When the point defect $\mathrm{Al_{Sn}}$ in SnB$_2$O$_3$F$_2$ (space group P31m) (1 in 8) is calculated with r2SCAN+rVV10, the lattice constant a is 4.482 Å, the lattice constant c is 4.674 Å, the mean distance from the doped site to its 3 nearest neighbours is 1.893 Å and the change in volume per atom is -0.576 %.
In experiments on ZnO (phase not stated), the band gap is 3.37 eV (direct, bulk, approximate). We ran WC on rock-salt ZnO and found that its calculated widest gap near the Fermi level is 1.010 eV and its calculated gap between filled and empty levels is 1.010 eV.
We ran DFT-PBEsol on MgAgInS$_3$ (space group Cm) (remark: doubtful) and found that its static permittivity is 9.3.
We ran DFT-r2SCAN on Ti7FeIn4N4 (space group P-6m2) (far pair) and found that its density of states within about 0.4 eV of the Fermi level is 0.482 states/eV per atom, its spin polarisation near the Fermi level is -15.79 %, its net spin moment of the cell is 5.626 μB, its largest spin moment on one atom is 2.860 μB and its interaction energy of the pair (negative for attraction) is -0.028 eV.
We ran PET-OMat-S (machine-learned potential) on Ta$_4$InC$_3$ (space group P6$_3$/mmc) and found that its shear modulus (Hill average) is 130.8 GPa, its Young's modulus (Hill average) is 327.9 GPa, its elastic constant C11 is 406.7 GPa, its elastic constant C12 is 135.7 GPa, its elastic constant C13 is 141.0 GPa and its elastic constant C33 is 346.6 GPa.
In experiments on Sr2V2O7 (P-1), the band gap is 2.97 eV (powder, UV-visible absorption edge). When Sr$_2$V$_2$O$_7$ (space group C2/m) is calculated with LDA+U, the calculated band gap is 3.48 eV.
We ran r2SCAN+rVV10 on the (0001) surface of Co2Pt3Ni (space group P-3m1) (19.3 Å film) and found that its work function is 4.97 eV.
We ran r2SCAN+D3(BJ)-ATM on Ba2ThCu2Se5 (space group C2/m) and found that its mean electron mass is 0.52 electron masses.
Measurements on PbSe (Fm-3m) find a volume of 28.71 Å³/atom (diffraction). We ran HISS on rock-salt PbSe (space group Fm$\bar{3}$m) and found that its volume is 29.1 Å³ per atom.
We ran DFT-PBEsol on the (010) surface of InGa4As5 (space group Cm) (4.1 Å film) and found that its ionization potential is 5.20 eV.
We ran DFT-HSE06 on a (001) film of Mg5TiIr6 (about 13 Å thick ({110} on the underlying cubic axes)) and found that its density of states within about 0.2 eV of the Fermi level is 0.298 states/eV per atom.
We ran PET-OMat-S (machine-learned potential) on Sc2TiZn6 (space group P6/mmm) and found that its bulk modulus is 82 GPa.
We ran DFT-HSE06 on the (100) face of Hf$_8$Sn (space group I4/mmm) (18.9 Å film) and found that its calculated band gap is 0.00 eV.
When the (100) face of BeZnSn$_2$As$_4$ (space group I$\bar{4}$) (11.4 Å film) is calculated with DFT-PBEsol, the electron affinity is 4.12 eV.
When ScGeTe (space group P4/nmm) is calculated with DFT-PBEsol, the elastic constant C33 is 114.0 GPa, the elastic constant C44 is 38.46 GPa, the Poisson's ratio (Hill average) is 0.241, the longitudinal speed of sound in a polycrystal is 4.611 km/s, the transverse speed of sound in a polycrystal is 2.692 km/s and the elastic Debye temperature is 320.9 K.
We ran r2SCAN+rVV10 on a vanadium-on-Te substitution (site 4 of 5) in Ga$_7$Te$_{10}$ (space group R32) (1 in 20) and found that its net spin moment of the cell is 3 μB and its largest spin moment on one atom is 2.397 μB.
When the (100) face of CrRu$_2$ (space group Pnma) (7.7 Å film) is calculated with DFT (LDA), the density of states within about 0.2 eV of the Fermi level is 1.182 states/eV per atom.
We ran PET-MAD-S 1.6 (machine-learned potential) on NbMoRuC (space group P$\bar{6}$m2) (remark: without LO-TO splitting) and found that its top optical phonon is 640 cm⁻¹.
When the point defect $\mathrm{Br_{O}}$ (site 3 of 4) in CaAl$_2$O$_4$ (space group P2$_1$/m) (1 in 16) is calculated with DFT-PBEsol, the net spin moment of the cell is 1 μB and the largest spin moment on one atom is 0.123 μB.
When the (110) face of NbMnFeAl (space group F$\bar{4}$3m) (4.2 Å film) is calculated with DFT-PBEsol, the surface energy is 2.47 J/m².
We ran DFT-r2SCAN on the (100) surface of Mg2Pd2In3 (space group C2/m) (9.1 Å film) and found that its work function is 3.95 eV.
We ran DFT-r2SCAN on Sr$_3$Zn$_6$Ga$_3$Pb$_2$Ge (space group Fmm2) and found that its density is 6.771 g/cm³, its mean distance to the nearest neighbour is 2.754 Å, its lattice constant a is 6.258 Å, its lattice constant b is 18.87 Å, its lattice constant c is 11.23 Å and its mean distance from Ge to its 5 nearest neighbours is 2.604 Å.
When BaTeSe$_2$ (space group C2/c) is calculated with WC, the calculated gap between filled and empty levels is 0.061 eV.
When Pt3Pd2Ga (space group C2/m) is calculated with DFT-HSE06 (remark: doubtful: it includes the strain energy of another functional's geometry), the energy of formation is -0.35 eV per atom.